Computed values

Compound & Space group & System & Method & Remark & Theoretical VBM–CBM gap [eV] & experiment \\
\hline
MgO2 & Pa-3 & +3% uniaxial strain along [001] & PBEsol & - & 3.83 & MgO2 (Pa-3): optical gap 4.41 eV (nanostructure, UV-Vis absorption) \\
monoclinic GaCdInZnSr & C2, no. 5 & - & HSE06 & - & 0.00 & - \\
monoclinic Sn$_4$SSe$_2$Te & P2/m, no. 10 & - & SCAN+rVV10 & - & 0.00 & - \\
rhombohedral Zn$_2$Hg$_3$S$_4$Te & R3m, no. 160 & fixed Cd$_3$Zn$_2$S$_4$Te cell & r2SCAN & doubtful: the gap is so narrow that the bands may be crossed or inverted & 0.02 & - \\
LaRu2GeSi & I4mm & on the lattice of LaCo2GeSi & AM05 & - & 0.00 & - \\
tetragonal intermetallic NbRhNi & I4mm, no. 107 & fixed NbRhAu cell & HSE06 & - & 0.00 & - \\
monoclinic TiZrSnS$_6$ (titanium zirconium tin sulfide) & Cm, no. 8 & - & r²SCAN+D3(BJ) & - & 0.76 & - \\
rhombohedral AcTlSe$_2$ (actinium thallium selenide) & R-3m, no. 166 & - & PBE0-1/3 & - & 3.54 & - \\